## Ti2TaN3 [I4/mmm]
PET-OMAD-S (machine-learned potential) results
lowest zone-center optical phonon frequency (negative if imaginary): -68.08 1/cm

## tetragonal TaTiSi [P4/nmm]
DFT-PBEsol results
ΔE_f: -0.55 eV/atom

## CaSnO3 [Cmcm]
DFT (r2SCAN) results
shear modulus (VRH average): 79.01 GPa
aggregate Young's modulus Y (VRH): 201.6 GPa
Poisson's ratio (Voigt–Reuss–Hill average): 0.276
polycrystalline longitudinal sound velocity: 6.750 km s⁻¹
isotropic aggregate V_S: 3.756 km s⁻¹
expt.: CaSnO3 (Pnma): shear modulus 88 GPa (powder, ultrasonic interferometry); CaSnO3 (orthorhombic, Pnma): longitudinal speed of sound 6.97 km/s (polycrystal); CaSnO3 (perovskite structure, Pnma): transverse speed of sound 3.87 km/s (polycrystal)

## cubic ZnPdRhAg [F-43m]
DFT (LDA) results
remark: without LO-TO splitting
highest optical phonon frequency at Γ: 218 1/cm